Calculated properties

[r2SCAN] Ni2Ge (dinickel germanide) [P6_3/mmc], (11-24) slab, without spin polarization: WF = 4.80 eV
[r2SCAN+rVV10] Sc2MgHg [Fm-3m], (110) surface: WF = 4.00 eV
[r2SCAN] La4Sn2Sb [I-42d]: crystallographic density Dx = 6.44 g/cm³, energy relative to competing phases = 2 meV atom⁻¹, energy of cohesion = 4.61 eV atom⁻¹, DOS at the Fermi level = 0.85 per eV per atom
[phonons at Γ and the response to a field (r2SCAN+rVV10)] Ga4GeSb2Te [I-4], temperature: 600, bands: hse06, carriers: holes, doping: 19: total (electronic + ionic) dielectric constant passed to AMSET = 16.2, effective polar phonon frequency in energy units = 25 meV
[r2SCAN] Ti6RhGa5 [Immm]: largest local moment = 0.47 Bohr magnetons, Js = 0.00 T, magnitude of the spin polarization at the Fermi level = 0.00 %
[HSE06] Ca3WO6 (tricalcium tungstate) [R-3]: net magnetic moment μ = 0.00 Bohr magnetons per atom
[HSE06] GdTe3 (gadolinium tritelluride) [Cmcm]: calculated Eg = 0.00 eV
[r2SCAN+rVV10] BaMnSe2 [Pnma], (001) slab: γ_surf = 0.66 J/m^2
[r2SCAN+rVV10] ordered Mg0.2Zn0.8Te [I-4], temperature: 300: c-axis lattice thermal conductivity at 300 K from the Boltzmann transport equation with r2SCAN = 13.67 W/mK
[TASK] Ce3Th4O14 [C2/m]: calculated smallest vertical gap minus fundamental gap at the TASK level = 0.04 eV
[PBEsol] NbVInC [P6_3mc]: bulk elastic modulus = 171 GPa
[Boltzmann equation in r2SCAN+U] monoclinic WO3 [P21/c]: κC/(κP + κC) at T = 300 K (r2SCAN+U phonon BTE) = 11.01 %, κ_lat anisotropy (most conductive over least conductive direction) at T = 300 K calculated with r2SCAN+U = 1.87, r2SCAN+U phonon thermal conductivity at 300 K in the direction of poorest heat conduction = 5.50 W/mK, mean relative phonon linewidth at 300 K (r2SCAN+U) = 1.8 %, r2SCAN+U BTE lattice thermal conductivity κ_lat at 300 K, averaged over x, y and z = 7.33 W/mK
[HSE06] BaMgO2 [P3_121]: calculated Eg = 4.76 eV
[HSE06] CeTh3O8 [R-3m]: calculated Eg = 3.54 eV
[r2SCAN] HfZrTaW3 [R3m], (10-17) surface: γ_surf = 3.14 J/m^2
[r2SCAN+rVV10] ZnScGaO4 [P4_322]: G = 78 GPa, elastic modulus (E) = 205 GPa
[r2SCAN+rVV10] Zn3Sb2O8 [P2_1/c]: average volume per atom = 12.9 A^3/atom
[HSE06] Ca4SbAsO [I4mm]: calculated Eg = 1.78 eV
[r2SCAN+D4] GeSiSe3 [P2_1/c]: G = 14 GPa, elastic modulus (E) = 34 GPa
[r2SCAN+rVV10] NiRh2Se4 [C2/m], (30-1) surface: γ_surf = 0.77 J/m^2
[r2SCAN] BaCa2Si3O9 [P-1]: crystallographic density Dx = 3.71 g/cm³, energy relative to competing phases = -8 meV atom⁻¹, energy of cohesion = 6.33 eV atom⁻¹; vs experimental value: density 3.67 g/cm³ (walstromite, given as specific gravity)
[DD-r2SCANH] perovskite LaTmO3 (remark: 4f levels left out): Eg^dir − Eg (DD-r2SCANH) = 0.00 eV
[r2SCAN] CaScO(BO3) [Pnma]: electronic part of the relative permittivity (εel) = 3.35, lowest zone-centre optical mode frequency = 85 cm^-1, maximum zone-center phonon frequency with LO-TO splitting = 1373 cm^-1
[HSE06] CdZn3S4 [I-42m]: calculated Eg = 2.89 eV; vs experimental value: Cd0.25Zn0.75S (alloy, P63mc): band gap 3.2 eV (film, optical absorption)